Pt6ZnSn [Fm-3m] was studied in GGA-PBEsol, where its formation energy per atom equals -0.37 eV per atom.
Within PET-OMat-S (machine-learned potential), orthorhombic In3NP2 [Imm2, orthorhombic] is found to have a cell volume per atom of 22.5 Å3/atom.
Within r²SCAN, trigonal HfWC [P3m1, trigonal] is found to have a formation energy per atom of -0.49 eV per atom.
Within WC, tetragonal TiSiCN [P4/mmm, tetragonal] is found to have a calculated energy gap of 0.00 eV.
Within GGA-PBEsol, Zn4Se3S [P-43m] is found to have a cell volume per atom of 21.6 Å3/atom.
defect chalcopyrite CdAl2S4 was studied in r²SCAN, where its electron effective mass m* equals 0.29 m0.
Within PET-OMAD-S (machine-learned potential), MgZnTe2 [P3m1] is found to have an elastic constant C44 of 12.71 GPa, a ν (Hill average) of 0.333, a v_L (polycrystal) of 3.619 km/s, a transverse elastic wave velocity in the polycrystal of 1.810 km/s and a Debye characteristic temperature from elastic data of 193.3 K.
Within GGA-PBEsol, alpha-Ti [P63/mmc, hexagonal] ((0001) in-plane biaxial strain of -1.6%) is found to have a relative change in the (0001) interplanar spacing of 1.429 %.
cubic ZnCd3Te4 [P-43m, cubic] was studied in PET-OMAD-S (machine-learned potential), where its polycrystalline shear modulus in the Voigt-Reuss-Hill approximation equals 16.08 GPa, its polycrystalline Young's modulus (Hill) equals 42.81 GPa, its ω_max(Γ) of the simulation cell equals 168.2 cm^-1, its formation energy referenced to the F-43m phases of CdTe and ZnTe equals 6.550 meV atom⁻¹, its ν (Hill average) equals 0.331 and its v_L (polycrystal) equals 3.309 km/s.
cubic Na2S was studied in GGA-PBE, where its polycrystalline shear modulus in the Voigt-Reuss-Hill approximation equals 17.95 GPa, its polycrystalline Young's modulus (Hill) equals 44.37 GPa, its elastic constant C11 equals 53.46 GPa, its elastic constant C12 equals 15.30 GPa, its elastic constant C44 equals 17.23 GPa and its ω_max(Γ) of the simulation cell equals 239.4 cm^-1. Experiment gives it a C11 of 81.4 GPa (antifluorite), a C12 of 33.4 GPa (antifluorite) and a C44 of 21.3 GPa (antifluorite).
trigonal NbVC [P3m1, trigonal] was studied in optB86b-vdW, where its DOS near E_F (about ±0.2 eV) equals 0.577 states/eV per atom and its mean carrier speed at the Fermi energy equals 2.309 10⁵ m/s.
Within r²SCAN, rhombohedral AlBNAs [R3m, rhombohedral] is found to have a lattice constant a of 3.250 Å, a c of 16.25 Å, a D_calc of 4.247 g/cm^3, a ⟨d_NN⟩ of 1.796 Å, a min. As–1NN distance of 2.047 Å and a longest As bond length in the first coordination shell of 2.047 Å.
WMoCSi [P3m1] was studied in r²SCAN, where its basal-plane ρ_e-ph at 300 K equals 31.76 μΩ·cm, its e-ph resistivity at 300 K (I ∥ c) equals 15.00 μΩ·cm, its electron-phonon coupling constant λ equals 0.340 and its average distance an electron travels between collisions at 300 K equals 7.364 nm.
zincblende CdS [F-43m, cubic] was studied in PBE0, where its calculated energy gap equals 2.88 eV. In the lab, it shows a band gap of 2.42 eV (sphalerite, 298 K).
cubic Sr4SeO3 [Pm-3m, cubic] was studied in GGA-PBEsol, where its cell volume per atom equals 20.9 Å3/atom.
Within PET-OMAD-S (machine-learned potential), fcc ScH2 is found to have a cell volume per atom of 8.8 Å3/atom. Experiment gives ScH2 (Fm-3m) a volume of 9.12 Å³/atom (diffraction).
Within GGA-PBEsol, hexagonal La2O3 ((0001) in-plane biaxial strain of +2.4%) is found to have a lowest optical phonon frequency at Γ (imaginary shown as negative) of 103.8 cm^-1.
hexagonal PtGe [P63/mmc, hexagonal] was studied in PBEsol+SOC, where its cell volume per atom equals 16.9 Å3/atom. Experimentally, PtGe (Pnma) has a volume of 16.14 Å³/atom (diffraction).
Within GGA-PBE, β1-NiZn [P4/mmm] is found to have an elastic constant C13 of 135.9 GPa, an elastic constant C33 of 176.4 GPa, an elastic constant C44 of 106.3 GPa, a ν (Hill average) of 0.316, a v_L (polycrystal) of 5.232 km/s and a transverse elastic wave velocity in the polycrystal of 2.713 km/s.
Within LDA (VWN), cubic Zr3Hf [Pm-3m, cubic] is found to have a calculated energy gap of 0.00 eV.
Within r²SCAN, LaNi2P2 [I4/mmm] (on the lattice of CaNi2P2) is found to have a product of resistivity and electron mean free path along the c direction of 12.15 10⁻¹⁶ Ω m².
Within r²SCAN, tetragonal HfTiCN [P4/mmm, tetragonal] is found to have an elastic constant C13 of 112.2 GPa, an elastic constant C33 of 540.8 GPa, an elastic constant C44 of 184.5 GPa, an unscreened plasma energy averaged over polarisation directions of 5.999 eV, a free-carrier plasma energy in the ab plane of 5.967 eV and an intraband plasma energy for polarisation parallel to the c axis of 6.062 eV.
Within PBE0@PBE, SrAlSiH [P3m1] (-1.5% biaxial strain in the (0001) plane) is found to have a calculated min. direct gap of 2.479 eV.
γ-TiAl (-1.6% axial strain in the [110] direction) was studied in EAM (force field), where its cell volume per atom equals 16.7 Å3/atom.